Calculated properties

When InAl$_{5}$As$_{6}$ (Pmm2, no. 25) (constrained to the GaAl$_{5}$As$_{6}$ lattice) is calculated with HSE06@PBE, the theoretical direct band gap is 1.849 eV.
When InAl$_{2}$P$_{3}$ (P3m1, no. 156) is calculated with DFT-HSE06, the theoretical direct band gap is 2.539 eV.
We ran TASK on BST50 (BaSrTi$_{2}$O$_{6}$) (R3m, no. 160) (-1% (0001) biaxial strain) and found that its theoretical direct band gap is 2.868 eV. Experiment gives BaSrTi2O6 (alloy, Pm-3m) a smallest direct gap of 3.96 eV (film, optical transmittance).
We ran DFT-PBE on ε-indium monoselenide and found that its theoretical direct band gap is 0.281 eV. When InSe (P-6m2) is measured, the band gap is 1.31 eV (4 K, near-band-edge photoluminescence peak).